How well do first-principles methods describe PtC10N2H10Cl4 (C2/m)?

Volume
- calculated, PET-MAD-S 1.6+D3(BJ) (machine-learned potential): 11.34 Å³/atom
- calculated, r2SCAN+D3(BJ): 11.43 Å³/atom
- calculated, HSE06+D3(BJ): 11.48 Å³/atom
- calculated, r2SCAN+rVV10: 11.33 Å³/atom
- calculated, r2SCAN+rVV10+SOC: 11.34 Å³/atom
- calculated, rVV10: 11.61 Å³/atom
- lab: 11.74 Å³/atom (173 K, diffraction)